Li2TaNbO6 (R-3), +2% (0001) biaxial strain / PET-OMat-S (machine-learned potential) / ΔE vs. the undeformed cell 5.911 meV atom⁻¹ / average in-plane normal stress (+ tensile, − compressive) 4.319 GPa
PbSc2SnO6 (R32) / PBEsol / effective mass of electrons 1.63 m0
KLiH2Te2 (Pm), +1.6% uniaxial deformation along [001] / PBE / m_h* (harmonic average over directions) 0.818 m0 / ΔE vs. the undeformed cell 0.271 meV atom⁻¹ / longitudinal stress in uniaxial tension (+) or compression (−) 0.232 GPa
HfSnO4 (Cmmm), +3% (001) biaxial strain / PET-OMAD-S (machine-learned potential) / average volume per atom 12.8 A^3/atom
CaHfO2S (P4/mmm), external pressure of 3 GPa / PBE / C33 202.0 GPa / C44 36.85 GPa
Co4HfZrNi4 (Cmmm) / PBE / electronic density of states near the Fermi level (within about 0.2 eV) 1.004 states/eV per atom / near-E_F spin polarization -51.50 % / highest spin magnetic moment among all atomic sites 1.485 μ_B
CaMg9Co2 (P6/mmm) / PBE / E_f 0.12 eV/atom
W3Ru2Si10 (C2/m) / PBE / average volume per atom 13.5 A^3/atom
Cs2Te (Pnma) / PBEsol / calculated band gap E_g 1.81 eV; vs lab value: band gap = 3.3 eV
In5ScN6 (P31m) / PET-OMat-S+D3(BJ) (machine-learned potential) / C44 51.81 GPa
hexagonal WO3 (P6/mmm) / revPBE / calculated band gap E_g 0.52 eV; vs lab value: WO3 (hexagonal, P6/mmm): band gap = 2.74 eV (nanostructure, UV-vis diffuse reflectance)
B2 CsBr / PBE / lattice parameter along the a axis 4.392 angstrom / ρ_calc 4.170 g/cm³ / average distance from each atom to its closest neighbor 3.804 angstrom; vs lab value: a = 4.29 Å (CsCl type), density = 4.49 g/cm³
In4PAs3 (R3m) / r2SCAN (remark: doubtful: it includes the strain energy of another functional's geometry) / E_f -0.38 eV/atom
ordered Ge0.25Si0.75O2 (Immm), +3% (010) biaxial strain / PBEsol / m_h* (harmonic average over directions) 1.301 m0 / ΔE vs. the undeformed cell 31.90 meV atom⁻¹ / average in-plane normal stress (+ tensile, − compressive) 19.45 GPa
C1b MnPtSb / PBE / electronic density of states near the Fermi level (within about 0.2 eV) 0.306 states/eV per atom / mean Fermi velocity ⟨v_F⟩ 7.041 10⁵ m/s / near-E_F spin polarization 65.21 % / highest spin magnetic moment among all atomic sites 3.873 μ_B / isotropically averaged Drude plasma energy 4.655 eV / direction-averaged ρλ 17.57 10⁻¹⁶ Ω m²; vs lab value: ordered moment = 4.02 μB (half-Heusler, for Mn, spin moment only, XMCD sum rules)
IrO2 (P42/mnm) / AM05 / electronic density of states near the Fermi level (within about 0.2 eV) 0.475 states/eV per atom